[PET-MAD-S 1.6 (machine-learned potential)] RaAlO6I (P312): incompressibility = 93 GPa
[r²SCAN] monoclinic Ag₂NiO₄Pd (P2/m, No. 10): crystal density = 7.365 g/cm3, mean nearest-neighbor separation = 1.981 Å, lattice constant a = 6.121 Å, length of lattice vector b = 2.875 Å, c-axis lattice parameter = 6.306 Å, lattice angle β of the conventional cell = 115.4 °
[PBEsol] hexagonal AuTiZn (P6₃/mmc, No. 194) (remark: without LO-TO splitting): ω_max(Γ) = 259 1/cm
[rVV10] trigonal Pt₂SSe₅Sn (P3m1, No. 156): incompressibility = 47 GPa
[mBEEF] trigonal HfN₂Sn₂Zr₃ (P3m1, No. 156): D(E) averaged from about 0.2 eV below to about 0.2 eV above EF = 0.398 states/eV per atom
[MS-B86bl] orthorhombic dicobalt carbide (Co₂C) (Pnnm, No. 58), (001) plane strained biaxially by -1.5%: cell volume per atom = 8.7 Å³ per atom [measured: unstrained Co2C (Pnnm): volume 9.38 Å³/atom (diffraction)]
[LDA] tetragonal AsBaCo₂Sb (I4mm, No. 107) (remark: doubtful: it includes the strain energy of another functional's geometry): enthalpy of formation = -0.52 eV atom⁻¹
[HLE17] monoclinic Ge₃O₈Pb (P2/m, No. 10), same cell size and shape as SnGe₃O₈: computed Eg^dir = 0.992 eV